First-principles data

PBEsol gives Sr4GeSeBr2 (No. 10) a shear modulus (Hill average) of 16.27 GPa, a Young's modulus (Hill average) of 40.40 GPa, a Poisson's ratio (Hill average) of 0.242, a longitudinal speed of sound in a polycrystal of 3.355 km/s, a transverse speed of sound in a polycrystal of 1.958 km/s and an elastic Debye temperature of 202.8 K.
LDA gives MoVS3Se (No. 6) (remark: doubtful: it includes the strain energy of another functional's geometry) a formation energy of -0.88 eV per atom.
PBEsol predicts that MgTe (F-43m) (+1% biaxial strain in the (110) plane, other dimensions held) has an energy relative to the unstrained cell of 1.637 meV/atom and a mean in-plane stress, positive in tension of 0.794 GPa.
OFR2 predicts that C12H16NiO2S8 (No. 2) (at a pressure of 4 GPa) has a hole mass (harmonic mean over directions) of 1.290 m_e.
PBEsol+DMFT predicts that V2Pd3Pt3 (No. 69) has a largest lasting moment of a d shell in the paramagnet of 1.402 μB, a largest instantaneous moment of a d shell of 2.253 μB and a mass enhancement of the quasiparticles of 2.166.
r²SCAN+D3(BJ) gives GeH3Cl (Cmc21) (+2% biaxial strain in the (001) plane, other dimensions held) a mean electron effective mass of 0.58 electron masses.
HSE12s predicts that TaCo2Cu (No. 225) has a density of states within about 0.2 eV of the Fermi level of 0.097 states/eV per atom.
SCAN predicts that Hg4Ag (No. 87) has a density of states within about 0.2 eV of the Fermi level of 0.254 states/eV per atom.
MS-B86bl gives ordered Ta0.5Nb0.5N (No. 164) ((11-20) in-plane biaxial strain of +0.75%) a volume of 10.9 Å³ per atom.
PET-OMat-S (machine-learned potential) predicts that NdMnOTe2 (C2/m) has a shear modulus (Hill average) of 26.59 GPa, a Young's modulus (Hill average) of 69.92 GPa, a Poisson's ratio (Hill average) of 0.315, a longitudinal speed of sound in a polycrystal of 3.806 km/s, a transverse speed of sound in a polycrystal of 1.978 km/s and an elastic Debye temperature of 231.8 K.
PBEsol predicts that HfNbF6 (No. 123) (P4/mmm site ordering, fraction of unlike pairs = 33%) has a density of states within about 0.4 eV of the Fermi level of 0.669 states/eV per atom and an energy relative to the Fm-3m order of 7.665 meV/atom.
r2SCAN gives an atomically thin sheet of MgCl2 (isotropic in-plane strain of +1%) a lowest optical phonon at the zone centre (negative if imaginary) of 156.9 cm⁻¹.
MEAM (force field) gives TiNiAl6 (No. 12) (C2/m site ordering, fraction of unlike pairs = 83%) (remark: doubtful: it relaxed to a cell whose proportions differ from the given one's by over 8%) a volume of 15.3 Å³ per atom.
HSE06 predicts that Li2InGaSe2Te2 (No. 42) has a volume of 27.7 Å³ per atom.
SevenNet-0 (machine-learned potential) gives Nb2Ga3 (Cmcm) a volume of 16.7 Å³ per atom.
As measured, unstrained AgAlO2 (3-layer polytype, R-3m) has a band gap of 3.2 eV (powder, diffuse reflectance). HSE06 gives alpha-AgAlO2 (-2.4% strain applied along the [1-100] axis) a computed band gap of 2.82 eV.
SCAN+rVV10 gives Sn3PbO8 (Pm) (-2% biaxial strain in the (001) plane) an onset of strong absorption (10 per μm) of 2.686 eV, a reflectance at 589 nm of 17.49 %, a refractive index at 589 nm of 2.405, an extinction coefficient at 589 nm of 0.256, a refractive index at 193 nm of 1.958 and an extinction coefficient at 193 nm of 0.633.
MACE-MPA-0 (machine-learned potential) gives Pb3MgTeSSe2 (No. 12) a volume of 28.6 Å³ per atom.
HSE06 gives FeIrNiGa (F-43m) (remark: doubtful) a volume of 13.2 Å³ per atom.
MACE-MPA-0 (machine-learned potential) gives SrPtIn6 (No. 123) a formation energy of -0.35 eV per atom.
r²SCAN+rVV10 gives ZrTlAl2 (No. 123) (remark: doubtful) a mean Fermi velocity of 6.181 10⁵ m/s.
HSE06+D3 gives Te2I (C2/m) a shortest distance from Te to its first shell of neighbours of 2.804 Å and a longest distance from Te to its first shell of neighbours of 3.079 Å.
r²SCAN+SOC gives Ta4TiCrFe2 (No. 123) a density of states within about 0.2 eV of the Fermi level of 0.564 states/eV per atom, a largest spin moment on one atom of 1.320 μB and a largest orbital moment on one atom, in size of 0.025 μB.
PBEsol predicts that Cu2CdSnTe4 (No. 121) ((110) in-plane biaxial strain of +2.4%) has a computed band gap of 0.00 eV.
TASK gives kesterite-type Cu2ZnSiS4 (lattice fixed to that of Cu2ZnGeS4) a hole mass (harmonic mean over directions) of 1.925 m_e.
MS-PBEl predicts that Sr3RuO6 (No. 148) (remark: doubtful: the average over energy may be far from the value at the Fermi level itself, and can even change the other way) has a density of states within about 0.4 eV of the Fermi level of 0.362 states/eV per atom.
HISS+SOC predicts that C6H12N2Te4Sn (No. 15) has a computed smallest direct gap of 2.365 eV and a hole mass (harmonic mean over directions) of 1.065 m_e.
PBEsol gives CdAl2O4 (P21/m) (-2% biaxial strain in the (001) plane) a hole mass (harmonic mean over directions) of 0.904 m_e, an energy relative to the unstrained cell of 12.37 meV/atom and a mean in-plane stress, positive in tension of -7.910 GPa.
PBEsol+D3(BJ) predicts that CuInSbS4 (No. 74) (remark: doubtful: it includes the strain energy of another functional's geometry) has a formation energy of -0.45 eV per atom.
PBEsol+SOC gives γ′-Co4N a net magnetic moment of 1.24 μB per atom.
r2SCAN predicts that La6O6SeS2 (No. 162) has an elastic Debye temperature of 362.4 K.
SevenNet-l3i5+D3(BJ) (machine-learned potential) predicts that KAlTe2 (No. 84) has a bulk modulus of 7 GPa.